DFT results

Within GGA-PBEsol, CdB2O4 (cadmium metaborate) (Cccm) (+1.6% axial strain in the [100] direction) (remark: without LO-TO splitting) is found to have a maximum zone-center phonon frequency (no LO-TO splitting) of 1183 cm^-1.
Within GGA-PBEsol, Al2VTi (I4/mmm) is found to have a bulk modulus of 136 GPa.
As measured, Mg3Sb2 (P-3m1) has a volume of 26.18 Å³/atom (diffraction). Within PET-MAD-S 1.6 (machine-learned potential), Mg3Sb2 (trimagnesium diantimonide) (P-3m1) is found to have an average volume per atom of 26.1 A^3/atom.
Cu2CaSiS4 (I-42m) was studied in SevenNet-0 (machine-learned potential), where its softest optical mode frequency at q = 0 (negative if unstable) equals 65.42 cm^-1.
Within PET-OMAD-S (machine-learned potential), AlGa2Zr6 (P-62m) (remark: without LO-TO splitting) is found to have a maximum zone-center phonon frequency (no LO-TO splitting) of 368 cm^-1.
Within HSEsol, BaCuP (P63/mmc) (remark: without LO-TO splitting) is found to have a maximum zone-center phonon frequency (no LO-TO splitting) of 243 cm^-1.
Within r²SCAN, BaMg2SeS2 (Immm) (-3% uniaxial strain along [001]) is found to have a maximum distance from S to its first-shell neighbors of 2.659 Å and a mean strain normal to the load axis of 0.800 %.
Within HSE, Sc2Rb2F4Br3Cl (I4mm) (under biaxial strain of -4.5% in the (001) plane) is found to have a calculated minimum direct band gap of 5.115 eV.
Zr5AlC2 (P-6m2) was studied in r²SCAN, where its resistivity ρ at 300 K equals 56.0 micro-ohm cm.
Within HSE, Al6PdGe2 (P-62m) is found to have a calculated bandgap of 0.00 eV.
B2CTe (I-42d) was studied in PET-OMat-S (machine-learned potential), where its bulk modulus equals 163 GPa.
Au3Na2KP2 (R-3m) was studied in PET-MAD-S 1.6 (machine-learned potential), where its bulk modulus equals 33 GPa.
Within BEEF-vdW, Ti3FeIrGa3 (P-6) is found to have an E_f of -0.51 eV per atom.
As measured, unstrained Fe2MnSi (L21, Fm-3m) has a saturation moment per atom of 0.44 μB (spontaneous magnetisation at 4.2 or 5 K). Heusler Fe2MnSi (under biaxial strain of +0.8% in the (110) plane) was studied in WC, where its magnetic moment per atom equals 0.75 μ_B/atom.
Ta2SiC (P63/mmc) was studied in HSE, where its average DOS within approximately ±0.2 eV of the Fermi level equals 0.271 states/eV per atom, its modulus of rigidity (Hill average) equals 124.1 GPa, its Hill-averaged Young's modulus equals 317.9 GPa, its elastic modulus C11 equals 333.9 GPa, its elastic modulus C12 equals 170.0 GPa and its elastic modulus C13 equals 198.7 GPa.
Within MACE-MPA-0 (machine-learned potential), Al4Nb2La (I4/mmm) is found to have an E_f of -0.39 eV per atom.
ScLu3B8 (P6/mmm) (under biaxial strain of +2% in the (11-20) plane) was studied in HSE, where its average DOS within approximately ±0.4 eV of the Fermi level equals 0.228 states/eV per atom, its E(ε) − E(0) equals 12.55 meV per atom and its half-trace of the in-plane stress tensor (compression negative) equals 8.816 GPa.
Cu2TiSnO6 (Pmm2) was studied in v2-sregTM (remark: not the ground state), where its maximum local spin moment equals 0.649 Bohr magnetons.
Within GGA-PBEsol, Cd3BeS4 (P-43m) (remark: without LO-TO splitting) is found to have a maximum zone-center phonon frequency (no LO-TO splitting) of 475 cm^-1.
Within GGA-PBEsol, Sc2Se3 (scandium sesquiselenide) (R-3c) (remark: doubtful) is found to have a static ε_r of 25.7.
Within r²SCAN, Ga2AlAg3Se6 (P31m) (remark: doubtful: the cell and its end members may not have kept one structure) is found to have an excess enthalpy over a mechanical mixture of P3m1 AgAlSe2 and P3m1 AgGaSe2 of 1.029 meV per atom.
Pb2TiNbO6 (P4/mmm) (+2% biaxial strain in the (001) plane) was studied in HSE, where its calculated bandgap equals 0.00 eV.
SbNS (P21/c) was studied in optB88-vdW, where its E_f equals -0.17 eV per atom.
AuYO2 (R-3m) was studied in DFT-LDA, where its average volume per atom equals 15.7 A^3/atom.